Calculated properties

| Crystal | Space group | System | experiment | Theory | Theoretical band gap [eV] |
|---|---|---|---|---|---|
| YCsTe<sub>3</sub>O<sub>8</sub> | No. 148 | structure relaxed at the r²SCAN level | - | CAM-B3LYP | 7.69 |
| Tl<sub>2</sub>S | No. 146 | r2SCAN+rVV10 optimized structure | band gap 1.12 eV (anti-CdI2-type superstructure, optical absorption) | PBE0 | 1.92 |